First-principles data

r2SCAN gives IrCuS$_{4}$ (space group Cmmm) an atomic volume of 17.9 Å³/atom.

r2SCAN gives epsilon-FeSi (+1.5% uniaxial strain along [110]) an atomic volume of 10.8 Å³/atom.

PET-MAD-S 1.6+D3(BJ) (machine-learned potential) predicts that Ag$_{2}$HfCl$_{6}$ (space group R$\bar{3}$) has an atomic volume of 24.3 Å³/atom.

SevenNet-l3i5 (machine-learned potential) predicts that Ru3RhCo6 (space group P3m1) (+4.5% uniaxial strain along [1-100]) has an atomic volume of 12.7 Å³/atom.

LAK predicts that Li$_{9}$NTe$_{3}$ (space group Pm$\bar{3}$m) has an atomic volume of 17.9 Å³/atom.

PET-OMat-S (machine-learned potential) predicts that Pd2CuSn (space group Fm-3m) (at 4 GPa) has an atomic volume of 15.4 Å³/atom.

PBEsol gives Y$_{3}$ScO$_{6}$ (space group R$\bar{3}$) (+3% uniaxial strain along [0001]) an atomic volume of 14.0 Å³/atom.

HSE06 gives Cd$_{4}$Zn$_{3}$S$_{6}$Se (space group R3m) an atomic volume of 23.5 Å³/atom.

SevenNet-0 (machine-learned potential) predicts that Cd$_{4}$OTe$_{3}$ (space group P3m1) has an atomic volume of 30.9 Å³/atom.

PBEsol gives alpha′-Ag$_{3}$In (space group Pm$\bar{3}$m) (+1.2% uniaxial strain along [110]) an atomic volume of 17.7 Å³/atom. Measurements on unstrained Ag3In (Pm-3m) find a volume of 17.79 Å³/atom (diffraction).

SevenNet-0+D3(BJ) (machine-learned potential) predicts that AlIn$_{2}$Se$_{3}$ (space group P1) (+3.6% uniaxial strain along [010]) has an atomic volume of 28.5 Å³/atom.

r2SCAN gives Cd5Hg2Te7 (space group R3m) an atomic volume of 35.4 Å³/atom.

PBEsol predicts that Ba$_{3}$In$_{2}$O$_{6}$ (space group I4/mmm) (-0.8% biaxial strain in the (001) plane) has an atomic volume of 16.9 Å³/atom. Experiment gives unstrained Ba3In2O6 (I4/mmm) a volume of 17.33 Å³/atom (diffraction).

r2SCAN gives NaInSnF$_{6}$ (space group P312) an atomic volume of 17.8 Å³/atom.

rev-vdW-DF2 gives CoO$_{2}$ (space group R$\bar{3}$m) an atomic volume of 9.8 Å³/atom. Measurements on CoO2 (Cm) find a volume of 10.12 Å³/atom (diffraction).

PET-OMat-S (machine-learned potential) gives Y$_{2}$RuZnC (space group P4/mmm) (+1% biaxial strain in the (100) plane) an atomic volume of 19.4 Å³/atom.